defect chalcopyrite CdAl2S4 [I-4], +1% biaxial strain in the (110) plane | rev-vdW-DF2 | cell volume per atom 23 Å^3/atom [measured: unstrained CdAl2S4 (I-4): volume 22.82 Å³/atom (diffraction)]
Au1 Fe1 O1 Te1 [Cmme], -2.25% biaxial strain in the (001) plane | PBE | cell volume per atom 19 Å^3/atom
Fe1 Pt3 [R-3m] | PBEsol | cell volume per atom 14 Å^3/atom [measured: Fe1 Pt3 (Pm-3m): volume 14.42 Å³/atom (diffraction)]
Ag1 Cu1 S1 [Cmcm], -3.6% biaxial strain in the (010) plane | PBEsol+D3(BJ) (remark: doubtful: it relaxed to a cell whose proportions differ from the given one's by over 8%) | cell volume per atom 16 Å^3/atom [measured: unstrained Ag1 Cu1 S1 (Cmcm): volume 18.00 Å³/atom (diffraction)]
Pb3ZrNb2O9 [P4mm], -0.8% uniaxial strain along [001] | r2SCAN | cell volume per atom 14 Å^3/atom
Lu1 Ni5 [P6/mmm] | MACE-MPA-0 (machine-learned potential) | cell volume per atom 13 Å^3/atom [measured: volume 13.39 Å³/atom (diffraction)]
ordered Mg0.25Cd0.75S0.5Se0.5 [Amm2], +1.2% biaxial strain in the (010) plane | SevenNet-0 (machine-learned potential) | cell volume per atom 28 Å^3/atom
PtFe [R-3m] | SevenNet-l3i5 (machine-learned potential) (remark: not the ground state) | cell volume per atom 14 Å^3/atom [measured: PtFe (P4/mmm): volume 13.70 Å³/atom (diffraction)]
Au1 Ga1 Se1 Te1 [R3m] | PBEsol | cell volume per atom 27 Å^3/atom
Au1 Ga1 Se2 [P4/nmm] | PBE+D3(BJ) | cell volume per atom 20 Å^3/atom
Ag1 In1 Sn2 [P-6m2] | LDA | cell volume per atom 25 Å^3/atom
Fe3 Ni2 [P4/mmm], -1.2% biaxial strain in the (001) plane | EAM (force field) | cell volume per atom 11 Å^3/atom